According to PBEsol, Sc<sub>3</sub>In<sub>2</sub>N<sub>5</sub>(010) (space group Immm, No. 71) (9.1 Å film) has a conduction band minimum below the vacuum level of 2.82 eV.
At the MACE-MPA-0 (machine-learned potential) level, V substituting for Ti in SnTiS4 (space group P-3m1) (1 in 4) (remark: doubtful: it includes the strain energy of another functional's geometry) shows a substitutional energy of 1.65 eV.
At the LAK level, a 2D slab of WMoO<sub>6</sub> (space group Pmc2<sub>1</sub>, No. 26) (1 layer) (remark: doubtful) shows an E<sub>vac</sub> − E<sub>VBM</sub> of 9.20 eV.
At the PBE level, In<sub>3</sub>Ga<sub>2</sub>P<sub>4</sub>As(11-20) (space group R3m, No. 160) (6.2 Å film) shows a mean nearest-neighbor separation of 2.452 angstrom, a height difference between the highest and lowest nuclei in the film of 4.692 angstrom and a separation of the closest pair of atoms of 2.339 angstrom.
According to PBEsol, Sn<sub>2</sub>S<sub>3</sub>Te (space group R-3m, No. 166) has an elastic modulus C<sub>44</sub> of 21.17 GPa, a Poisson's ratio from the Hill-averaged bulk and shear moduli of 0.277, a longitudinal wave speed c<sub>L</sub> in a polycrystal of 3.567 km s⁻¹, a transverse acoustic velocity v<sub>T</sub> in polycrystalline form of 1.982 km s⁻¹ and a θ<sub>D</sub>^el of 223.3 K.
According to PBEsol0, AuYS2 (space group P3m1) has a calculated VBM–CBM gap of 1.44 eV.
According to LDA, Ge<sub>3</sub>Si<sub>3</sub>N<sub>8</sub> (space group Cc, No. 9) has a calculated largest eigenvalue gap in the neighborhood of the Fermi level of 3.444 eV and a calculated electronic gap between occupied and empty levels of 3.444 eV.
According to LAK, a 2D slab of Sn<sub>2</sub>Ge<sub>2</sub>SeS<sub>7</sub> has a calculated VBM–CBM gap of 1.42 eV.
According to LDA, the point defect C<sub>i</sub><sup>0</sup> in α-zirconium monosilicide (space group Pnma, No. 62) (32-atom cell) has a density of states within about 0.4 eV of the Fermi energy of 0.330 states/eV per atom.
At the revTPSS level, a 2D slab of rhombohedral bismuth iodide (space group R-3, No. 148) (1 layer) shows a calculated VBM–CBM gap of 2.73 eV. As measured, BiI3 (6-layer polytype, R-3) has a band gap of 2.8 eV (film, 1 layer, scanning tunnelling spectroscopy).
At the MACE-MPA-0 (machine-learned potential) level, a neutral Ir-on-Si antisite (6-fold site) in TiIrSi2 (space group P21/m) (32-atom cell, from the pure elements) shows a formation enthalpy of 0.37 eV.
At the RPBE level, the (001) surface of Fe4Co (space group C2/m) (10.3 Å film) (remark: doubtful: it includes the strain energy of another functional's geometry) shows an E<sub>surf</sub> of 3.17 J m⁻².
According to PBE, Ni<sub>6</sub>CdHg<sub>2</sub>Pb<sub>3</sub> (space group P-6m2, No. 187) has a formation energy per atom of 0.06 eV/atom.
According to PBEsol, the point defect N<sub>S</sub> in PdSeS (space group P2<sub>1</sub>2<sub>1</sub>2<sub>1</sub>, No. 19) (25% N) has an a-axis lattice constant of 5.544 angstrom, a unit cell dimension b of 5.622 angstrom, a ⟨d<sub>NN</sub>⟩ (dopant site, 3-fold coordination) of 2.019 angstrom and a ΔV/V (per-atom volumes) of -8.183 %.
At the PBEsol level, the point defect P<sub>Si</sub> in Ge<sub>9</sub>Si (space group R3m, No. 160) (1 in 4) shows an a-axis lattice constant of 4.012 angstrom, a unit cell dimension c of 48.69 angstrom, a ⟨d<sub>NN</sub>⟩ (dopant site, 4-fold coordination) of 2.444 angstrom and a ΔV/V (per-atom volumes) of 0.578 %.
At the r2SCAN level, Pd<sub>2</sub>SiGe(001) (space group P2<sub>1</sub>, No. 4) (5.4 Å film) (remark: doubtful: it includes the strain energy of another functional's geometry) shows an E<sub>surf</sub> of 0.75 J m⁻².
According to PBE, FeNiSi<sub>2</sub>(100) (space group P2<sub>1</sub>, No. 4) (4.5 Å film) (remark: doubtful) has a mean nearest-neighbor separation of 2.295 angstrom, a height difference between the highest and lowest nuclei in the film of 2.766 angstrom and a separation of the closest pair of atoms of 2.267 angstrom.
According to HSE06, a 2D slab of rhombohedral chromium(III) bromide (1 layer) has a conduction band minimum below the vacuum level of 4.50 eV.
At the SevenNet-0 (machine-learned potential) level, HfZrNbN<sub>3</sub> (space group P3m1, No. 156) shows a lowest ω<sub>opt</sub>(Γ) (< 0 if imaginary) of 90.90 cm⁻¹.
At the PBE level, Ga substituting for Si (site 4 of 5) in SnSi5C6 (space group P3m1) (1 in 15) shows an a-axis lattice constant of 3.181 angstrom, a unit cell dimension c of 15.78 angstrom and a ΔV/V (per-atom volumes) of 0.989 %.
At the PBE+D3(BJ) level, InGaO<sub>3</sub>(0001) (space group R-3, No. 148) (14.3 Å film) shows an E<sub>vac</sub> − E<sub>VBM</sub> of 6.19 eV.
According to PBE, Si substituting for As (site 1 of 2) in Cu6As2P3Br3 (space group R3) (1 in 4) has a substitutional energy of 0.29 eV.
At the MACE-MPA-0 (machine-learned potential) level, the point defect Al<sub>i</sub><sup>0</sup> in In<sub>2</sub>GaAlO<sub>6</sub> (space group P-6m2, No. 187) (30-atom cell, from the pure elements) shows a formation enthalpy of 0.84 eV.
According to PBEsol, Mg2CdZnS3O (space group Pm) has a V/N of 19.5 Å^3/atom.